When Sr2LiNS (P4/mmm) is calculated with HSE06, the calculated smallest direct gap is 1.418 eV and the harmonic average of the effective mass of holes over crystal directions is 0.731 m0. When Ni2Ti2GeSi (R3m) is calculated with TM, the calculated smallest direct gap is 1.010 eV. We ran HSE06 on delafossite GaCuO2 (R-3m) (at 2.5 GPa) and found that its calculated smallest direct gap is 3.912 eV. In the lab, GaCuO2 (Pna21) at ambient pressure shows a band gap of 1.47 eV (powder, diffuse reflectance absorption edge). We ran rMGGAC on SrHSCl (P63mc) and found that its calculated smallest direct gap is 5.159 eV. We ran rSCAN on Rb2AsAgCl6 (Fm-3m) (on the lattice of Rb2ScAgCl6) and found that its calculated smallest direct gap is 2.583 eV. We ran HSE06 on rhombohedral GaLaO3 (R-3c) and found that its calculated smallest direct gap is 5.614 eV. In experiments on GaLaO3 (Pnma), the band gap is 4.4 eV. We ran LDA (VWN) on GaSc2Y3N6 (P3m1) and found that its calculated smallest direct gap is 0.830 eV. We ran PBEsol on CsO3Cl (R3m) and found that its calculated smallest direct gap is 5.232 eV. When Zr4HfS3Se7 (P3m1) (+1% uniaxial strain along [11-20]) is calculated with HSE06+D3(BJ), the calculated smallest direct gap is 1.577 eV. When ZnPbMg2Se4 (I-42m) is calculated with PBEsol, the calculated smallest direct gap is 2.165 eV. We ran HISS on ordered GaAs0.5Sb0.5 (P3m1) and found that its calculated smallest direct gap is 0.555 eV. When GaAs0.5Sb0.5 (alloy, F-43m) is measured, the band gap is 0.81 eV. When HgZn2SeTe2 (Imm2) (+0.5% uniaxial strain along [010]) is calculated with r²SCAN, the calculated smallest direct gap is 0.617 eV.